DFT results

## indium monosulfide (InS), 2D sheet, +1.5% in-plane uniaxial strain perpendicular to the shortest lattice vector, other dimensions fixed
TPSS results
ionization energy: 6.41 eV

## SrScGeH in P-6m2
PBEsol results
lowest zone-centre optic mode frequency (negative when imaginary): 101.5 1/cm

## berlinite-type gallium phosphate, -0.5% strain applied along the [11-20] axis
PET-OMAD-S (machine-learned potential) results
mean atomic volume: 12.9 Å³ per atom
experiment: unstrained GaPO4 (P3121): volume 12.74 Å³/atom (293 K, diffraction)

## ordered Ga0.8Al0.2As in I-4m2
PBE results
harmonic average of the effective mass of holes over crystal directions: 0.075 m0